DFT results

- MgCd3S2Se2 (space group P3m1): DFT-r2SCAN (remark: doubtful: it includes the strain energy of another functional's geometry) heat of formation -1.0 eV/atom
- Si7Ge3Sn4 (space group Imm2), +1% uniaxial strain along [010]: DFT-r2SCAN V/N 25 Å³/atom
- CdZnGe2O6 (space group R3): WC electron band mass 0.19 m₀
- TiNbRu4IrAl3 (space group #38), biaxially strained by -1.5% in the (100) plane: DFT-r2SCAN E(ε) − E(0) 8.936 meV atom⁻¹, average of the two in-plane principal stresses (tension taken as positive) -6.407 GPa
- tetragonal BaTiO3, biaxially strained by +2% in the (001) plane: DFT-r2SCAN V/N 13 Å³/atom; vs measured: unstrained BaTiO3 (P4mm): volume = 12.85 Å³/atom (diffraction)
- Pd2Pt2GeSi (space group #187): DFT (LDA) calculated band-gap energy 0.0 eV
- Cr4ZrVC4 (space group C2/m): DFT-r2SCAN density of states N(E) averaged over approximately EF ± 0.2 eV 0.673 states/eV per atom, electron spin polarization in an energy window around EF 47.60 %, largest local spin magnetic moment μ_spin 1.478 Bohr magnetons
- MnNi3 (space group #187): DFT (LDA) heat of formation 0.0 eV/atom
- Mg3Hf2O7 (space group Cmc21), +4.5% biaxial strain in the (001) plane: vdW-DF-C09 electron band mass 0.40 m₀
- AlB7N8 (space group P-6m2): PBE+D3(BJ) electron band mass 0.70 m₀
- NbPtSe2Te2 (space group Pm): DFT-PBE density of states N(E) averaged over approximately EF ± 0.2 eV 0.566 states/eV per atom
- PtAgCu4 (space group #8): PET-OMat-S (machine-learned potential) modulus of rigidity (Hill average) 36.90 GPa, Hill Young's modulus EH 102.1 GPa, Poisson's ratio (Voigt–Reuss–Hill average) 0.384, longitudinal wave speed cL in a polycrystal 4.139 km/s, polycrystalline shear wave velocity 1.799 km/s, Debye temperature from elastic constants 253.9 K
- InGaO3 (space group #12), P = 4 GPa: AM05 calculated minimum vertical band gap 1.635 eV; vs measured: InGaO3 (β-Ga2O3 type, C2/m) at ambient pressure: band gap = 3.3 eV (approximate)
- ordered Ga0.75Al0.25Sb (space group #156): DFT-PBE (remark: without LO-TO splitting) highest Γ-point phonon frequency 308 cm-1
- B2Nb2SO7 (space group Cm): GW (G₀W₀@PBE) calculated band-gap energy 2.2 eV
- ordered Sc0.5Ga0.5N (space group #166), at the lattice parameters of ScAlN2: BLYP calculated band-gap energy 1.5 eV
- AlPb2VO6 (space group #38): DFT (LDA) mass density 8.727 g/cm^3, mean nearest-neighbour distance 1.950 Å, unit cell dimension a 7.527 Å, b-axis length 5.429 Å, unit cell dimension c 5.478 Å, ⟨dNN⟩ (Al site, 6-fold coordination) 1.936 Å
- Cs2Pb2Cl3Br3 (space group #8), biaxially strained by +1.6% in the (100) plane: DFT (LDA) unit cell dimension a 7.941 Å, b-axis length 8.078 Å, unit cell dimension c 11.51 Å, mass density 4.616 g/cm^3, mean nearest-neighbour distance 2.993 Å, shortest Cl–neighbor distance in the first coordination shell 2.794 Å
- YAlN2 (space group P3m1): DFT-PBE mass density 4.159 g/cm^3, mean nearest-neighbour distance 2.012 Å, unit cell dimension a 3.468 Å, unit cell dimension c 11.03 Å, ⟨dNN⟩ (Y site, 4-fold coordination) 2.211 Å
- Ga2InN3 (space group #71): DFT-PBEsol mass density 7.788 g/cm^3, mean nearest-neighbour distance 2.114 Å, unit cell dimension a 3.077 Å, b-axis length 4.415 Å, unit cell dimension c 9.301 Å, ⟨dNN⟩ (Ga site, 6-fold coordination) 2.162 Å
- NaNiO2 (space group #63), spin-paired calculation: DFT-r2SCAN (remark: doubtful: it includes the strain energy of another functional's geometry) relative energy E_rel (FM-initialized state taken as zero) 437.0 meV per Ni atom
- ordered Mg0.5Zn0.5O (space group #160), P = 6 GPa: DFT-PBEsol hole effective mass (harmonic mean over directions) 0.799 m₀
- CdSn3S4 (space group R-3m), +1.5% uniaxial strain along [0001]: DFT-PBE mean strain normal to the load axis -0.481 %
- YPdSn (space group #216): DFT-PBEsol (remark: without LO-TO splitting) highest Γ-point phonon frequency 169 cm-1